According to rev-vdW-DF2, AuBiNF (P3m1) has a conduction-band effective mass of 0.41 m_0.

According to PBE, YLaCo2Si2 (P4mm) (at 2 GPa) has a near-Fermi-level density of states (DOS, window half-width ≈ 0.2 eV) of 0.761 states/eV per atom.

At the MACE-MPA-0 (machine-learned potential) level, Pb2HfRuO6 (I4mm) shows a cell volume per atom of 13.6 Å3/atom.

According to LDA, CsCl-type ScAg has a cell volume per atom of 18.7 Å3/atom. Measurements on ScAg (Pm-3m) find a volume of 19.86 Å³/atom (diffraction).

According to MS2, NaSbO2 (P4mm) has a calculated band gap E_g of 1.15 eV.

At the LDA level, TiOHCl (Pmm2) (ε_biax = -1.6% in the (001) plane) (remark: doubtful) shows a total energy per atom referenced to zero strain of 4.818 meV/atom and a direction-averaged in-plane stress σ_ip (positive for tension) of -4.465 GPa.

According to MACE-MPA-0 (machine-learned potential), TiS2 (P42/nmc) (at 4 GPa) (remark: doubtful) has a cell volume per atom of 17.0 Å3/atom. As measured, TiS2 (C2/m) at ambient pressure has a volume of 39.12 Å³/atom (diffraction).

According to PET-OMAD-S (machine-learned potential), SiZrN2 (P4/mmm) has a C44 of 35.52 GPa, a polycrystalline Poisson's ratio ν (Hill average) of 0.314, an aggregate compressional wave velocity V_P of 7.275 km/s, a transverse elastic wave velocity in the polycrystal of 3.790 km/s and a Debye temperature from elastic constants of 566.8 K.

According to PBE, Ge3Si3N8 (P-6) (+1% biaxial strain in the (0001) plane) has an a of 7.970 Å, a cell parameter along the c axis of 3.005 Å, a mass density of 4.161 g/cm^3, a mean nearest-neighbour (NN) spacing of 1.785 Å, a minimum first-shell coordination distance d_min of N of 1.754 Å and a first-shell N bond distance (max.) of 1.885 Å.

According to HSE06, CdHgSe2 (P3m1) has a calculated band gap E_g of 0.32 eV.

According to LDA, SiGe (R-3m) has a calculated band gap E_g of 0.24 eV. Experimentally, Si0.5Ge0.5 (alloy, amorphous) has an optical gap of 1.43 eV (film, hydrogenated a-Si,Ge:H, about 50 at.% Ge, magnetron sputtered, Tauc plot).

According to PBE, Rh3Pb2Se2 (R-3m) (remark: doubtful: it includes the strain energy of another functional's geometry) has a formation enthalpy of -0.28 eV atom⁻¹.

At the PET-OMat-S (machine-learned potential) level, Ce2RuFeSi2 (P-4m2) shows a formation enthalpy of -0.66 eV atom⁻¹.

At the HSE06@PBE level, Cd4ZnTe5 (Imm2) shows a calculated band gap E_g of 1.43 eV. Experimentally, Cd0.8Zn0.2Te (alloy, F-43m) has an optical gap of 1.57 eV (300 K, transmission cut-on energy, optical transmission).

At the LAK level, HfVCN (P3m1) (remark: doubtful: it includes the strain energy of another functional's geometry) shows a formation enthalpy of -0.94 eV atom⁻¹.

At the PBE+D3 level, Na3RbF4 (Pm-3m) shows a formation enthalpy of -2.65 eV atom⁻¹.